Simulation summary

## ZrNb2C2 (space group R-3m), on the lattice of TaNb2C2
r²SCAN+D3(BJ)+SOC results
density of states within about 0.2 eV of the Fermi level: 0.238 states/eV per atom

## BiBrCa₃Cl₂ (space group P4/mmm, tetragonal)
vdW-DF2 results
theoretical band gap: 1.70 eV

## BaS₃Si (space group C2/m, monoclinic)
r²SCAN results
mean electron mass: 0.74 m_e

## BiF₄K (space group I4₁/amd, tetragonal)
LDA results
remark: doubtful: it includes the strain energy of another functional's geometry
energy of formation: -2.77 eV/atom

## Ba₂F₂OSe₂Zn₂ (space group I4/mmm, tetragonal)
GGA-PBEsol results
bulk modulus: 68 GPa

## FePt (space group Pmma, orthorhombic)
AM05+SOC results
density of states within about 0.4 eV of the Fermi level: 0.898 states/eV per atom
largest spin moment on one atom: 2.829 μB
largest orbital moment on one atom, in size: 0.062 μB
experiment: FePt (P4/mmm): ordered moment = 2.8 μB (for Fe)

## InGa3Al4P8 (space group R3m)
MACE-MPA-0 (machine-learned potential) results
volume: 21.5 Å³/atom

## As₄Se₃ (space group R3̄m, rhombohedral), pressure: 1.5 GPa
LDA results
remark: without LO-TO splitting
top optical phonon: 262 cm-1

## InGa2AlSb2As2 (space group Cm)
LDA results
lowest optical phonon at the zone centre (negative if imaginary): 45.56 cm⁻¹

## In4Si3GeO14 (space group P1)
GGA-PBEsol results
remark: doubtful: the cell isn't fully relaxed
longitudinal speed of sound in a polycrystal: 6.469 km/s
transverse speed of sound in a polycrystal: 3.347 km/s
elastic Debye temperature: 485.2 K

## B₄Pt₃Rh (space group C222, orthorhombic)
PET-OMat-S (machine-learned potential) results
energy of formation: -0.14 eV/atom

## Ge₂Nb (space group I4/mmm, tetragonal)
HSE06 results
remark: without LO-TO splitting
top optical phonon: 222 cm-1

## Ir2CoNi (space group C2/m), +0.75% uniaxial strain along [100]
HSE06 results
theoretical band gap: 0.00 eV

## GeNiPd (space group P4/nmm, tetragonal)
GGA-PBEsol results
density of states within about 0.2 eV of the Fermi level: 0.167 states/eV per atom
Drude plasma energy (mean over directions): 3.337 eV
Drude plasma energy (in the basal plane): 3.393 eV
Drude plasma energy (along c): 3.224 eV
resistivity times mean free path, ρλ (mean over directions): 27.65 10⁻¹⁶ Ω m²
resistivity times mean free path, ρλ (in the basal plane): 25.87 10⁻¹⁶ Ω m²

## Ca2PtAuP2 (space group P-6m2), +4.5% biaxial strain in the (001) plane
LAK results
theoretical band gap: 0.00 eV

## S₂Se₄Sn₃ (space group Cm, monoclinic), (001) in-plane biaxial strain of +1.5%
rVV10 results
volume: 26.3 Å³/atom